Compound & Symmetry & Case & Method & Result & expt. \\
\hline
hexagonal Ni2In & P63/mmc & - & PET-OMat-S (machine-learned potential) & mean atomic volume 14.0 Å³ per atom & volume = 12.97 Å³/atom (diffraction) \\
In$_{2}$GaPAs$_{2}$ & P3m1 & uniaxial strain ε = +3% along [0001] & HSEsol & theoretical minimum direct energy gap 0.413 eV & - \\
LiScZr$_{2}$O$_{6}$ & C2/m & - & DFT-PBEsol & orientationally averaged effective hole mass (harmonic average) 1.374 m_e & - \\
Sn$_{3}$Si$_{7}$ & R3m & -0.8% (0001) biaxial strain & r²SCAN+rVV10 & strain energy 1.678 meV/atom; average in-plane stress (σ$_{xx}$ + σ$_{yy}$)/2 (tensile > 0) -1.416 GPa & - \\
titanium nitride (TiN) & P$\bar{6}$m2 & - & DFT-PBEsol & DOS within ~0.2 eV of E$_{F}$ 0.689 states/eV per atom; average electron speed at the Fermi level 2.709 10⁵ m/s; spin polarization around the Fermi energy 31.68 %; maximum site-projected spin moment 0.423 μ_B & - \\
rock-salt zirconium nitride & Fm$\bar{3}$m & - & RPBE & mean atomic volume 12.3 Å³ per atom & volume = 11.99 Å³/atom (diffraction) \\
rutile HfO2 & P42/mnm & - & DFT-PBEsol & theoretical minimum direct energy gap 3.893 eV & HfO2 (phase not stated): smallest direct gap = 5.9 eV \\
Hf$_{3}$Ti$_{5}$Si$_{8}$ & Pmm2 & external pressure of 10 GPa & DFT-r2SCAN & DOS within ~0.4 eV of E$_{F}$ 0.466 states/eV per atom & - \\
Cs2SnI6 & Fm-3m & - & PET-OMAD-S (machine-learned potential) & mean atomic volume 42.6 Å³ per atom & volume = 43.67 Å³/atom (293 K, diffraction) \\
ScGaAl$_{2}$O$_{6}$ & R3 & - & DFT-PBE & formation energy -2.81 eV per atom & - \\
TaZr2NbSi4 & Pmmm & - & revTPSS & DOS within ~0.2 eV of E$_{F}$ 0.479 states/eV per atom & - \\
hcp rhodium & - & - & DFT-PBEsol & DOS within ~0.2 eV of E$_{F}$ 1.715 states/eV per atom & - \\